First-principles data

Q: What does PBEsol give for Co3Si in P63/mmc, #194 (uniaxial [0001] strain of +3%)?
A: The calculated band gap is 0.00 eV.
Measurements on unstrained Co3Si (phase not stated) find a band gap of 0 eV (metallic, no gap).

Q: What does revPBE0 give for CdMnSSe in Pmm2, #25 (AFM, alternating (010) planes)?
A: The calculated band gap is 2.90 eV.

Task: estimate the PBEsol+D3(BJ) result for Ga5H9 in I4mm (at 0.5 GPa).
Answer: calculated band gap 2.34 eV

Task: estimate the mBJ result for CdZn7O8 in P3m1 (-1% biaxial strain in the (11-20) plane).
Answer: calculated band gap 1.67 eV

Task: estimate the r2SCAN result for TaVPd10 in C2/m.
Answer: calculated band gap 0.00 eV

Q: What does HSE06 give for vanadium(IV) sulfide in R-3m, #166 (remark: not the ground state; doubtful)?
A: The calculated band gap is 0.00 eV.

Q: What does rev-vdW-DF2 give for hexagonal zinc thioindate in P-3m1, #164?
A: The calculated band gap is 0.21 eV.
In the lab, ZnIn2S4 (hexagonal, P63mc) shows a band gap of 2.4 eV (powder, UV-vis diffuse reflectance).

Task: estimate the HSE06 result for ordered RuGe0.5Si0.5 in P21, #4.
Answer: calculated band gap 0.64 eV
Experimentally, RuGe0.5Si0.5 (alloy, P213) has a band gap of 0.2 eV (electrical transport).

Q: What does PBEsol+DMFT give for CoPd3 in I4/mmm?
A: The calculated band gap is 0.00 eV.

Q: What does PBEsol give for Bi2RuTiO6 in R-3m, #166 (at a pressure of 6 GPa)?
A: The calculated band gap is 0.00 eV.

Task: estimate the LDA result for Rb2PbF2I4 in I4/mmm, #139.
Answer: calculated band gap 0.35 eV

Q: What does PBEsol give for TaNi2Pd in Pmmn, #59?
A: The calculated band gap is 0.00 eV.

Q: What does r2SCAN give for LuAg7O12 in Im-3, #204?
A: The calculated band gap is 0.00 eV.

Task: estimate the B3PW91 result for Y2CuAgSe4 in C2/m, #12 (C2/m chemical order, 0% hetero-pairs).
Answer: calculated band gap 2.47 eV

Task: estimate the HISS result for Li10SiP2Se12 in P42mc, #105 (uniaxial [100] strain of +1%).
Answer: calculated band gap 2.87 eV

Q: What does r²SCAN+rVV10 give for IrGa4Al in I4/mcm?
A: The calculated band gap is 0.00 eV.